Compound, Symmetry, Method, Remark, Average volume per atom [Å3/atom], experimental value
CoTi6S2, No. 189, r2SCAN meta-GGA, -, 14, -
Rh4CoNi4, I4/mmm, PET-OMat-S (machine-learned potential), -, 12, -
Rh3Mo2Mg, No. 123, r2SCAN meta-GGA, -, 15, -
PbAt2, No. 166, rVV10, -, 45, -
Au16PtPd3U4, No. 215, DFT (PBEsol), -, 19, -
Mg6Ba6AsP5H6, No. 157, HSE06 hybrid DFT, -, 21, -
CoUSr2O6, No. 225, HSE06 hybrid DFT, -, 14, -
Cu2CdSnSe4, Fmm2, PET-OMat-S (machine-learned potential), -, 25, Cu2CdSnSe4 (I-42m): volume = 24.26 Å³/atom (diffraction)
Al3Ag4, No. 146, DFT (PBEsol), -, 16, -
Sr4SbBr5, No. 12, HSE06 hybrid DFT, -, 39, -
KCaP, P4/nmm, r2SCAN meta-GGA, -, 31, -
Ti2Ta2Zn, Fmmm, r2SCAN+SOC, -, 17, -
NiK2F4, No. 139, PET-OMat-S (machine-learned potential), not the ground state, 16, volume = 14.99 Å³/atom (diffraction)
Hf2TaS4Se2, C2/m, r2SCAN+D3(BJ), -, 22, -
Zn3Be3Si5GeAs12, No. 1, PET-MAD-S 1.6 (machine-learned potential), -, 20, -
CsKLi2TiSe4, P2, HSE06 hybrid DFT, -, 30, -
HgZn2SSe2, I-4m2, AM05, -, 24, -
BiPtSb, No. 198, DFT (PBEsol), -, 24, -
Pd4TiSc3, No. 69, PET-OMat-S (machine-learned potential), -, 18, -
Fr2Na3Br5, C2/m, PET-MAD-S 1.6 (machine-learned potential), -, 36, -
AgBrCl, No. 11, r2SCAN+D3(BJ), -, 26, -
Sc5As3Se3, No. 25, rMS-RPBEl, -, 31, -
RhLiK2F6, No. 225, HSE06 hybrid DFT, -, 13, -
ScSrAs, No. 139, DFT (PBEsol), -, 25, -
Al2Ga5InN2P6, No. 8, PET-OMAD-S (machine-learned potential), -, 19, -
Ag8Sc, No. 139, r2SCAN meta-GGA, -, 18, -
Pb2AgClBr4, No. 12, r2SCAN meta-GGA, -, 28, -
CoNbSi, No. 216, OFR2, -, 14, -
Li2Cu6ZrTiTe8, F-43m, PET-MAD-S 1.6 (machine-learned potential), -, 26, -
ordered In0.5Ga0.5P, No. 65, r2SCANh, -, 24, -
W5MoSrS8, No. 1, r2SCAN meta-GGA, "doubtful: the cells may differ in a second way, such as a distortion that only some of them made, so their differences needn't come from the stated change", 19, -
ZrPdCoSi2, No. 22, PET-OMat-S (machine-learned potential), -, 15, -